Computed values

| formula | space group | system | method | remark | result | expt. |
|---|---|---|---|---|---|---|
| hafnium titanium oxide (HfTiO4) | I-4m2, #119 | 1/1 SL | DFT (LDA) | - | ε∞ (isotropic average) 5.430 | - |
| hafnium zirconium oxide (HfZrO4) | I-4m2, #119 | 1/1 SL | DFT-PBEsol | - | ε∞ (isotropic average) 4.271 | - |
| Ba2F2IBr | P4mm | 1 + 1 superlattice | DFT (LDA) | - | ε∞ (isotropic average) 3.444; long-wavelength index of refraction (isotropic average) 1.856; birefringence (ne − no) -0.046 | - |
| Mg2TeSe | P4/mmm | 1 + 1 superlattice | DFT-PBE | doubtful | ε∞ (isotropic average) 7.740; long-wavelength index of refraction (isotropic average) 2.782 | - |
| LaYO3 | P-3m1 | 2 + 2 superlattice | DFT-PBEsol | - | ε∞ (isotropic average) 4.738; long-wavelength index of refraction (isotropic average) 2.177; birefringence (ne − no) -0.020 | - |
| rock-salt CsBr | Fm-3m | - | DFT-PBE | - | ε∞ (isotropic average) 2.506; long-wavelength index of refraction (isotropic average) 1.583; birefringence (ne − no) 0.000 | CsBr (8-coordinated Cs): refractive index 1.698 (at 589 nm); CsBr (Pm-3m): electronic permittivity 2.83 |
| AsMg3P | P-3m1, #164 | 2/2 SL | DFT-PBEsol | - | ε∞ (isotropic average) 10.12; long-wavelength index of refraction (isotropic average) 3.181 | - |
| calcium lead chloride (CaPbCl4) | R-3m, #166 | 1/1 SL | DFT-PBEsol | - | ε∞ (isotropic average) 4.028; long-wavelength index of refraction (isotropic average) 2.007; birefringence (ne − no) 0.000 | - |